At the PET-MAD-S 1.6 (machine-learned potential) level, CdGeN₂ (R3m, no. 160) shows a bulk modulus of 127 GPa.
According to SevenNet-0 (machine-learned potential), La₂ScLuO₆ (Pm, no. 6) has a bulk modulus of 133 GPa.
According to vdW-DF-C09, MgAg₂Al (Fm3̄m, no. 225) has a bulk modulus of 92 GPa.
According to PET-MAD-S 1.6 (machine-learned potential), rutile WO₂ (P4₂/mnm, no. 136) has a bulk modulus of 276 GPa.
At the MACE-MPA-0 (machine-learned potential) level, MnSnNBi (P3m1, no. 156) (remark: not the ground state; doubtful: it relaxed to a cell whose proportions differ from the given one's by over 8%) shows a bulk modulus of 39 GPa.
According to PET-OMAD-S (machine-learned potential), SiGe (Imm2, no. 44) has a bulk modulus of 71 GPa.
At the PBE level, rock-salt HfC (Fm-3m) shows a bulk modulus of 241 GPa. Measurements on it find a bulk modulus of 241 GPa (298 K).
According to SevenNet-l3i5 (machine-learned potential), Rb3Ta2NbO9 (P-3m1) has a bulk modulus of 179 GPa.
According to PBEsol, zinc-blende CdSe has a bulk modulus of 52 GPa. Measurements on CdSe (wurtzite, P63mc) find a bulk modulus of 53 GPa.
At the revPBE level, FeMo (Pm3̄m, no. 221) shows a bulk modulus of 209 GPa.
According to GFN1-xTB (tight binding), C (Fd-3m) has a bulk modulus of 530 GPa. Experiment gives C (Fd-3m) a bulk modulus of 442 GPa (cubic, 298 K).
At the r2SCAN level, In₅P₃Bi₂ (I4̄m2, no. 119) shows a bulk modulus of 52 GPa.
According to PBEsol, LiAlCo₄Se₈ (F4̄3m, no. 216) has a bulk modulus of 84 GPa.
At the PET-OMAD-S (machine-learned potential) level, ZnAlPS (R3m, no. 160) shows a bulk modulus of 78 GPa.
According to GFN1-xTB (tight binding), W₂MoTaS₈ (P6̄m2, no. 187) has a bulk modulus of 61 GPa.
At the PET-OMAD-S (machine-learned potential) level, In₅AlP₃As₃ (P3m1, no. 156) shows a bulk modulus of 61 GPa.
According to SevenNet-l3i5 (machine-learned potential), CaCu₂ZrSn₂ (R3m, no. 160) has a bulk modulus of 67 GPa.
According to optB88-vdW, rock-salt AlP has a bulk modulus of 97 GPa. When AlP (F-43m) is measured, the bulk modulus is 95 GPa.
At the PBE level, InS (Fm3̄m, no. 225) shows a bulk modulus of 58 GPa.
At the SevenNet-0 (machine-learned potential) level, La₄InSnSi₄ (P4/m, no. 83) (same cell size and shape as La₄InSnGe₄) shows a bulk modulus of 52 GPa.
At the PET-OMAD-S (machine-learned potential) level, PbSi₃C₄ (P4̄3m, no. 215) shows a bulk modulus of 179 GPa.
According to PET-OMat-S (machine-learned potential), ScCrInC (P6̄m2, no. 187) has a bulk modulus of 94 GPa.
According to Stillinger-Weber (force field), Cd₃Zn₃S₄Se₂ (P3m1, no. 156) has a bulk modulus of 72 GPa.
At the PBE+D3(BJ) level, PtS₂ (P3̄m1, no. 164) shows a bulk modulus of 61 GPa.
At the PET-OMat-S (machine-learned potential) level, Sr₃Zr₃Co₂Ni₂ (Cm, no. 8) shows a bulk modulus of 40 GPa.
At the LDA level, AlBNP (P-6m2) shows a bulk modulus of 85 GPa.
According to PBEsol, YAlN₂ (R3̄m, no. 166) has a bulk modulus of 196 GPa.
At the PET-OMat-S (machine-learned potential) level, CoCu (Fd3̄m, no. 227) shows a bulk modulus of 169 GPa.
According to PET-OMat-S (machine-learned potential), Fe₃Pd₂ (I4/mmm, no. 139) has a bulk modulus of 157 GPa.
At the PET-OMat-S (machine-learned potential) level, GeSi₅N₈ (R3̄m, no. 166) shows a bulk modulus of 272 GPa.
According to PET-OMat-S (machine-learned potential), MgO (F4̄3m, no. 216) has a bulk modulus of 113 GPa. When MgO (phase not stated) is measured, the bulk modulus is 160 GPa (single crystal, adiabatic, Birch-Murnaghan fit, shock-wave Hugoniot).
According to PBE, Sc₃AlN₄ (P4/mmm, no. 123) has a bulk modulus of 202 GPa.